DFT results

Formula & Symmetry & Case & Functional & Remark & Result & expt. \\
\hline
Ga₂PSb & R3m, #160 & (112̄0) surface, 8.3 Å thick layer & SevenNet-0 (machine-learned potential) & - & surface formation energy 0.4 J/m^2 & - \\
Bi₂Sb₂SeSTe₄ & - & atomically thin sheet & PBE+D3(BJ) & doubtful: it includes the strain energy of another functional's geometry & mixing energy relative to isostructural BiSbSeTe₂ and BiSbSTe₂ sheets 2.213 meV/atom & - \\
MgSnO₂ & P2₁/m, #11 & (010) surface, 5.3 Å thick layer & HSE06+D3(BJ) & - & calculated band gap 2.3 eV & - \\
β-platinum(II) iodide & - & (010) surface, 8.5 Å thick layer & GGA-PBE & - & electron affinity 4.9 eV & - \\
ZnPt & P2₁3, #198 & (001) surface, 4.9 Å thick layer & GGA-PBE & doubtful: it includes the strain energy of another functional's geometry & surface formation energy 1.3 J/m^2 & - \\
Ge2Sb2Te5 & Cm & - & GGA-PBE & - & cell parameter a 13.67 Å; unit-cell parameter b 6.119 Å; length of lattice vector c 9.647 Å & - \\
La4Hf3O12 & R-3 & - & HSE06@PBE & - & calculated band gap 6.2 eV & - \\
NaLiHg & P-6m2 & Cu substituting for Li, 1 in 12 & GGA-PBEsol & doubtful: it includes the strain energy of another functional's geometry & substitution energy 0.7 eV & - \\
Bi₃SbSe₂Te₄ & Cm, #8 & manganese substituting for bismuth (site 3 of 3), 1 out of 9 & DFT-LDA & - & maximum local spin moment 4.185 μ_B & - \\
TiSn₃S₄Te₄ & C2/m, #12 & - & GGA-PBEsol & - & density of states within about 0.4 eV of the Fermi energy 0.399 states/eV per atom & - \\
zinc-blende cadmium sulfide & - & (110) surface, 8.2 Å thick layer & SCAN & - & electron affinity 4.2 eV & CdS (P63mc): electron affinity 4.6 eV \\
rhodium germanide & P6₃mc, #186 & - & GGA-PBE & - & formation energy per atom 0.0 eV/atom & RhGe (Pnma): formation enthalpy -110 kJ/mol (by direct synthesis calorimetry) \\